Calculated properties

KNa3Th2P4 (space group P-3m1), (0001) surface by r²SCAN+rVV10 -> ionisation energy 1.84 eV
Na7O2Cl3 (space group Immm, #71) by r2SCAN meta-GGA -> net magnetic moment μ 0.00 μB per atom
BaNd2CuO5 (space group P4/mbm) by r2SCAN meta-GGA -> formation energy per atom -2.86 eV/atom
Ra3BiBO3 (space group Pmn21, #31) by r²SCAN+rVV10 -> net magnetic moment μ 0.00 μB per atom
ZnGa2O4 spinel by evGW0 -> calculated energy band gap 5.30 eV
SiH2Cl2, 160 °C by B3LYP-D3(BJ) -> transition state energy E_TS on the oxide surface 0.45 eV, ΔE_rxn on oxide -0.41 eV
Zr-Ir-Pt-Al compound ZrIr4Pt2Al3 (space group P4/mmm, #123) by r2SCAN meta-GGA -> net magnetic moment μ 0.00 μB per atom
Cs2HfI6 (space group P-3m1) by r²SCAN+rVV10 -> volume per atom 43.0 Å³ per atom [observed: Cs2HfI6 (Fm-3m): volume = 43.46 Å³/atom (diffraction)]
Sc-Pd compound Sc4Pd3 (space group I4/mmm, #139) by r2SCAN meta-GGA -> net magnetic moment μ 0.00 μB per atom
SrAu2Ge2 (strontium gold germanide) (space group I4/mmm, #139), (112) slab by GGA-PBE -> WF 4.01 eV
Tl2TiO3 (thallium titanium oxide) (space group Cmcm, #63) by r²SCAN+rVV10 -> net magnetic moment μ 0.00 μB per atom
BPSe2S2 (space group P-4) by GW (G₀W₀@r²SCAN) -> calculated energy band gap 2.96 eV